With a Pourbaix diagram (r2SCAN, with tabulated energies of ions and oxides), we obtain for Mo3S4 (No. 176) a fraction of non-O, non-H atoms dissolved or released as gas at pH 0 and 0 V of 14 %, a volume ratio of oxygen-containing solid products to the parent phase at pH 0 and 0 V of 0.0 and a Gibbs free energy relative to the stable Pourbaix phases at 0 V and pH 0 of 0.33 eV per atom.
With a Pourbaix diagram (r2SCAN, with tabulated energies of ions and oxides), we obtain for CuMo6S8 (R-3) a fraction of non-O, non-H atoms dissolved or released as gas at pH 0 and 0 V of 20 %, a volume ratio of oxygen-containing solid products to the parent phase at pH 0 and 0 V of 0.0 and a Gibbs free energy relative to the stable Pourbaix phases at 0 V and pH 0 of 0.25 eV per atom.